BaMnSb2 (I4/mmm): calculated and measured properties

Lattice constant c
- calculated, r2SCAN meta-GGA: 24.75 Å
- calculated, DFT (PBE): 24.55 Å
- calculated, DFT (PBEsol): 24.02 Å
- experiment: 24.34 Å (D023)

Lattice constant a
- calculated, DFT (PBEsol): 4.378 Å
- calculated, r2SCAN meta-GGA: 4.477 Å
- calculated, DFT (PBE): 4.46 Å
- experiment: 4.53 Å (D023)

Volume
- calculated, SevenNet-l3i5 (machine-learned potential): 31.02 Å³/atom
- calculated, r²SCAN+rVV10: 30.36 Å³/atom
- calculated, DFT (PBE): 30.51 Å³/atom
- calculated, SevenNet-0 (machine-learned potential): 31.06 Å³/atom
- calculated, DFT (PBEsol): 28.75 Å³/atom
- calculated, MACE-MPA-0 (machine-learned potential): 30.77 Å³/atom
- calculated, CHGNet 0.3.0 (machine-learned potential): 30.56 Å³/atom
- calculated, WC: 29.03 Å³/atom
- calculated, PET-OMat-S (machine-learned potential): 30.54 Å³/atom
- calculated, DFT-LDA: 27.98 Å³/atom
- calculated, r2SCAN meta-GGA: 30.99 Å³/atom
- experiment: 31.22 Å³/atom (diffraction)